| Crystal | Symmetry | System | Theory | Result | expt. |
|---|---|---|---|---|---|
| Be2SSe | P-4m2 | - | PBEsol0 | theoretical minimum direct band gap 4.221 eV | - |
| ordered Sc₀.₄Al₀.₆N | Imm2 | - | TASK | theoretical minimum direct band gap 3.748 eV | - |
| GaBP₂ | P4̄m2 | +1.6% uniaxial strain along [100] | HSEsol | theoretical minimum direct band gap 1.265 eV | - |
| SnCdSeTe | P6₃mc | - | HSE06 hybrid DFT | theoretical minimum direct band gap 0.821 eV | - |
| 4H-silicon carbide | P6₃mc | +4.5% shear strain between [0001] and [1-100] | RS-DDH | theoretical minimum direct band gap 4.368 eV | unstrained SiC (cubic, F-43m): smallest direct gap = 6.0 eV (300 K) |
| ordered Hf₀.₅Ti₀.₅O₂ | I4₁md | - | DD-PBE0+SOC | theoretical minimum direct band gap 4.317 eV | - |
| ordered Zn₀.₅Cd₀.₅At₂ | P222₁ | +1.8% shear strain between [010] and [001] | HSEsol | theoretical minimum direct band gap 2.586 eV | - |
| Sb2Se3 | P-3m1 | - | HSE06+D3(BJ) | theoretical minimum direct band gap 0.241 eV | Sb2Se3 (phase not stated): smallest direct gap = 1.17 eV (polycrystal, stoichiometric) |
| ZnAlSbTe | R3m | - | LC-ωPBE | theoretical minimum direct band gap 6.380 eV | - |
| ordered Mg₀.₅Cd₀.₂₅Zn₀.₂₅O | R3̄m | +1% uniaxial strain along [0001] | HSE06 hybrid DFT | theoretical minimum direct band gap 3.356 eV | - |
| wurtzite zinc oxide | P6₃mc | +1.6% biaxial strain in the (10-10) plane, other dimensions held | DD-r2SCANH | theoretical minimum direct band gap 2.578 eV | unstrained ZnO (wurtzite, P63mc): band gap = 3.44 eV (single crystal, 10 K, photoluminescence) |
| Pb₂AlNbO₆ | Fm3̄m | - | N12-SX | theoretical minimum direct band gap 3.941 eV; hole eff. mass (directional harmonic avg.) 0.452 m_e | - |